Calculated properties

## ordered W₀.₅Mo₀.₅S₂ in No. 6, sheet, 4 ML
PBE+D3(BJ) results
mean nearest-neighbour (NN) spacing: 2.403 Å
geometric thickness (center to center of the outermost atoms): 21.23 Å
average interlayer spacing: 6.031 Å

## ordered Sn₀.₄Ge₀.₂Si₀.₄ in No. 44
r²SCAN+SOC results
remark: doubtful: it includes the strain energy of another functional's geometry
E_form: 0.14 eV atom⁻¹

## wurtzite gallium(III) antimonide in No. 186
DFT-HSE06 results
computed minimum vertical band gap: 0.744 eV
expt.: GaSb (P63mc): band gap = 0.84 eV (nanostructure, monochromated valence EELS onset)

## Al₂BN₃ in No. 36, (100) surface, thickness t = 8.9 Å
PBE0@PBE results
computed minimum vertical band gap: 4.601 eV

## manganese selenophosphate in No. 12
PET-OMat-S (machine-learned potential) results
remark: doubtful: it includes the strain energy of another functional's geometry
E_form: -0.26 eV atom⁻¹

## TiIrO₄ in No. 65
vdW-DF-cx results
remark: without LO-TO splitting
highest Γ-point phonon frequency: 776 cm^-1

## PdAuSn₆Bi₂ in No. 3, (001) surface, thickness t = 5.9 Å
DFT-PBEsol results
computed band gap: 0.00 eV

## In2AlP2Sb in P3m1, Sn substituting for In (site 3 of 4), 1 in 12
DFT-PBEsol results
remark: doubtful
net spin magnetisation per cell: 0.332 Bohr magnetons
largest on-site spin moment: 0.049 Bohr magnetons

## ordered RuGe₀.₅Si₀.₅ in No. 4, (100) surface, thickness t = 14.4 Å
PET-OMat-S (machine-learned potential) results
surface formation energy: 1.78 J/m2

## ordered Ta₀.₅Nb₀.₅P in No. 8, Vac_P× (site 2 of 6), 36-site supercell
DFT-PBEsol results
average outward relaxation of the first-neighbor shell around the defect: 0.005 Å
largest displacement of a host atom: 0.042 Å

## cobaltous bromide, sheet
MS2 results
VBM depth below vacuum: 6.49 eV

## Hf₂PtCu, (110) film, ≈9 Å thick, Cu → Mn substitution at the outermost Cu sites
DFT-PBE results
WF: 3.94 eV

## ordered Ga₀.₅Al₀.₅As in No. 8, (010) surface, thickness t = 8.0 Å
HSE06@PBE results
computed band gap: 2.17 eV

## MoRuN₂ in No. 194, Vac_Ru×, pure-element reservoirs, 32-atom supercell
DFT-r2SCAN results
formation energy E_f: -2.83 eV

## wurtzite CdS in P63mc, (11-20) surface, 8.3 Å film
PBE+D3 results
VBM depth below vacuum: 6.05 eV
expt.: CdS (P63mc): ionisation energy = 7.26 eV (photoemission)

## HfOs₂ Laves phase, (10-10) surface, thickness t = 13.5 Å
DFT-PBE results
D(E) averaged from about 0.2 eV below to about 0.2 eV above E_F: 1.138 states/eV per atom

## pyrite-type palladium diselenide, Co_Pd, site fraction 1/8
DFT-PBEsol results
D(E) averaged from about 0.4 eV below to about 0.4 eV above E_F: 0.580 states/eV per atom

## GeSiO4 in C2, (001) surface, 12.7 Å film
RPBE results
computed minimum vertical band gap: 3.357 eV

## diiron trioxide in No. 167, (0001) surface, thickness t = 4.4 Å
DFT-r2SCAN results
computed band gap: 0.00 eV
expt.: bulk Fe2O3 (α, R-3c): band gap = 2.2 eV (pure)

## Ga₂AlAs₃ in No. 44, (010) surface, thickness t = 18.3 Å
revTPSS results
computed minimum vertical band gap: 1.198 eV

## ilmenite-type magnesium metastannate in No. 148
DFT (LDA) results
computed minimum vertical band gap: 3.005 eV

## ilmenite-type ZnSnO3 in R-3, Al substituting for Sn, 1 in 8
PET-OMat-S (machine-learned potential) results
substitution energy E_sub: -2.11 eV

## Ta2Mo3 in Fmmm, (010) surface, 6.9 Å film
DFT-r2SCAN results
D(E) averaged from about 0.2 eV below to about 0.2 eV above E_F: 0.960 states/eV per atom

## InAl₂P₃ in No. 36
rev-vdW-DF2 results
computed band gap: 1.83 eV